Calculations on NaLaZr2O6 (R3) with N12 yield a calculated minimum direct band gap of 3.764 eV.
Calculations on tetragonal LaRhTl4Si2 (P4/mmm) with DFT-HSE06 (remark: without LO-TO splitting) yield a top zone-centre optical mode of 475 1/cm.
With DFT-r2SCAN, we obtain for CsCl-type LaIn (Pm-3m) a second-order elastic constant C44 of 39.95 GPa, a Poisson's ratio νH in the Hill approximation of 0.311, a longitudinal wave speed cL in a polycrystal of 3.447 km/s, a transverse elastic wave velocity in the polycrystal of 1.806 km/s and a θD^el of 191.4 K.
Calculations on Ru (elemental ruthenium) (-0.75% uniaxial strain along [11-20]) with EAM (force field) yield a V/N of 13.5 Å³/atom. Measurements on unstrained Ru (P63/mmc) find a volume of 13.55 Å³/atom (diffraction).
Calculations on rhombohedral K3RbCdP2 (R3m) with PET-MAD-S 1.6 (machine-learned potential) yield a ΔHf of -0.48 eV atom⁻¹.
Calculations on monoclinic CBr4 (tetrabromomethane) (C2/c) (at 8 GPa) with RS-DDH yield a calculated band gap Eg of 3.99 eV.
With DFT-HSE06, we obtain for monoclinic Sr2HfPtO6 (C2/m) (at 10 GPa) a calculated band gap Eg of 3.70 eV.
With DFT-HSE06, we obtain for trigonal NiHf (P31m) (remark: doubtful: it includes the strain energy of another functional's geometry) a ΔHf of -0.38 eV atom⁻¹. In the lab, NiHf (Cmcm) shows a formation enthalpy of -96.7 kJ/mol (by direct synthesis calorimetry).
With DFT (LDA), we obtain for hexagonal LiCuSe (P63/mmc) a calculated band gap Eg of 0.50 eV.
With DFT-r2SCAN, we obtain for monoclinic Mg2NbO3 (C2/m) a density of 5.274 g/cm3, an avg. NN distance rNN of 2.066 Å, a unit-cell parameter a of 5.227 Å, a lattice constant b of 9.496 Å, a cell length c of 2.880 Å and a β angle of the conventional unit cell of 123.4 °.
With SevenNet-l3i5 (machine-learned potential), we obtain for Ca3HfMn2O9 (P-3m1) a lowest Γ-point phonon frequency excluding acoustic modes (imaginary reported as negative) of -182.2 1/cm.
With DFT-PBEsol, we obtain for a sheet of AlB3N2P2 an ionization energy of 5.32 eV.
With vdW-DF-cx, we obtain for Co4Cu3 (I4/mmm) (-3% uniaxial strain along [100]) a density of electronic states g(E) within roughly 0.2 eV on either side of the Fermi level of 1.034 states/eV per atom, an electron spin polarization in an energy window around EF of -61.37 % and a largest atomic spin magnetic moment of 1.445 μB.
Calculations on rhombohedral CsIF2 (R-3m) with SCAN (remark: doubtful: it includes the strain energy of another functional's geometry) yield a ΔHf of -2.07 eV atom⁻¹.
Calculations on rhombohedral In2Al5As4P3 (R3m) (at 0.5 GPa) with PET-OMat-S (machine-learned potential) yield a V/N of 23.7 Å³/atom.
With vdW-DF3-opt2, we obtain for triclinic Ba4TeSI2 (P-1) (remark: doubtful: it includes the strain energy of another functional's geometry) a ΔHf of -1.85 eV atom⁻¹.
With DD-PBE0, we obtain for orthorhombic LaBiIn2O6 (Pmn21) a calculated band gap Eg of 4.18 eV.
With DFT-PBEsol, we obtain for Rb2Sb2OSe3 (P1) a V/N of 32.8 Å³/atom.
With DFT-HSE06, we obtain for Nb2GaC MAX phase (P63/mmc) (+1% uniaxial strain along [0001], other dimensions held) a calculated band gap Eg of 0.00 eV.
With r²SCAN+D3(BJ), we obtain for monoclinic Hf3Se4Te2 (C2/m) (at 1 GPa) a V/N of 26.4 Å³/atom.
With SevenNet-l3i5 (machine-learned potential), we obtain for rhombohedral Pb2CdSnTe4 (R-3m) a lowest Γ-point phonon frequency excluding acoustic modes (imaginary reported as negative) of 31.73 1/cm.
Calculations on cubic MgV3N (Pm-3m) with PBEsol+DMFT yield a maximum dynamically screened moment of a d shell in the paramagnetic state of 0.609 μB, a max. d-shell μ_inst of 2.025 μB and an effective mass enhancement of 1.621.
Calculations on tetragonal WCo8 (I4/mmm) with MACE-MPA-0 (machine-learned potential) yield a V/N of 11.2 Å³/atom.
With DFT-HSE06, we obtain for tetragonal Ni5Sn2 (P4/mmm) a second-order elastic constant C33 of 200.8 GPa, a second-order elastic constant C44 of 88.52 GPa, a Poisson's ratio νH in the Hill approximation of 0.339, a longitudinal wave speed cL in a polycrystal of 5.022 km/s, a transverse elastic wave velocity in the polycrystal of 2.476 km/s and a θD^el of 344.6 K.